Formula; Space group; Case; Theory; Remark; Magnetic moment [μB per atom]; expt.
FeCr2S4; Fd-3m; -; optB86b-vdW; not the ground state; 1.31; net moment = 0.269 μB/atom (at 4.2 K, by magnetometry, on a single crystal)
tetragonal HfCrPd6; P4/mmm, No. 123; -; WC; -; 0.35; -
cubic Ba2IrZnO6; Fm-3m, No. 225; -; SCAN+rVV10; -; 0.30; -
cubic Fe; Fm-3m, No. 225; under +2.4% shear between [001] and [110]; DFT (r2SCAN); -; 2.55; unstrained Fe (phase not stated): saturation moment per atom = 2.22 μB (bulk crystalline)
Co4NiCu3; R-3m; at 7.5 GPa; DFT-LDA; -; 0.78; -
orthorhombic TiCo3Pt5; Imm2, No. 44; -; OFR2; -; 0.62; -
rhombohedral Fe2Co3Ni2; R3m, No. 160; in the Ru2Co3Ni2 lattice; DFT (PBEsol); -; 1.62; -
rhombohedral Sc2FeVO6; R3, No. 146; -0.8% equibiaxial strain in (0001); rMS-RPBEl; -; 0.60; -
monoclinic SrMnNiSi2; C2, No. 5; in the SrMnNiGe2 lattice; DFT (r2SCAN); -; 0.52; -
MnCo7; P-6m2; -; TM; -; 1.45; -
orthorhombic Hf2TiVO8; Pmmn, No. 59; -; DFT (r2SCAN); -; 0.08; -
tetragonal Ti4CrCN4; I4mm, No. 107; -; DFT (PBEsol); -; 0.24; -
tetragonal Fe2C; I4/mcm, No. 140; -; BEEF-vdW; -; 1.25; Fe2C (χ, C2/c): saturation moment per atom = 1.17 μB
tetragonal SmSnO; P4/nmm, No. 129; -; SCAN+rVV10; -; 1.75; -
hexagonal NpCl3; P63/m, No. 176; +1% strain applied along the [0001] axis; AM05+U+SOC; -; 0.91; -
tetragonal Fe7Pt9; I4/mmm, No. 139; -; hybrid DFT (HSE06); not the ground state; 0.27; -
rhombohedral Ca3NiTiO6; R-3c, No. 167; in the Ca3NiMnO6 lattice; DFT (PBEsol); -; 0.18; -
monoclinic MnPdSeS3; Cm, No. 8; +1.6% strain applied along the [010] axis; rev-vdW-DF2; -; 0.44; -
TiCoCuNi; F-43m; on the lattice of TiCoCuAl; revTPSS; -; 0.24; -
rhombohedral RbPrSe2; R-3m, No. 166; pressurized to 1 GPa; DFT (r2SCAN); -; 0.50; -
cubic Ru2FeAl; Fm-3m, No. 225; +1.6% equibiaxial strain in (110); hybrid DFT (HSE06); not the ground state; 0.81; -
orthorhombic Mn3PtNi2; Pmma, No. 51; -; DFT (PBEsol); -; 2.14; -
Pd3Ni7; C2/m; -; optPBE-vdW; -; 0.54; -
orthorhombic CuFeCoSnGe; Pmma, No. 51; parallel spin alignment; DFT (r2SCAN); -; 0.37; -